Crystal; Symmetry; lab value; Functional; V/N [A^3/atom]
strontium thiogallate (SrGa2S4); I422; -; HSE12; 24
NbW5CN5; Pm; -; r²SCAN; 10
PrRh3B2; P6/mmm; volume 13.37 Å³/atom (diffraction); SevenNet-l3i5 (machine-learned potential); 14
LaZnGa3; I-4m2; -; BEEF-vdW; 21
MgBeSn2P4; I-4; -; mBEEF; 22
PtPdSi4; R-3m; -; GGA-PBEsol; 16
V10Mn; C2/m; -; GGA-PBEsol; 13
Sc2Ag3; I4/mmm; -; DFT-LDA; 18
Co2WSi2; I4/mmm; -; r²SCAN; 12
Cd2ZnS3; Cm; -; vdW-DF3-opt2; 23
V5Ru3; Cmmm; -; PET-OMat-S (machine-learned potential); 13
CoPt7; Fm-3m; -; MEAM (force field); 15
Li4Nb4S7O; Cm; -; r²SCAN; 15
Ti2W2CoPt3Si8; C2/m; -; GGA-PBEsol; 14
HoFe3C2; P6/mmm; -; GGA-PBEsol; 10
fcc palladium; -; volume 14.75 Å³/atom (diffraction); CHGNet 0.3.0 (machine-learned potential); 15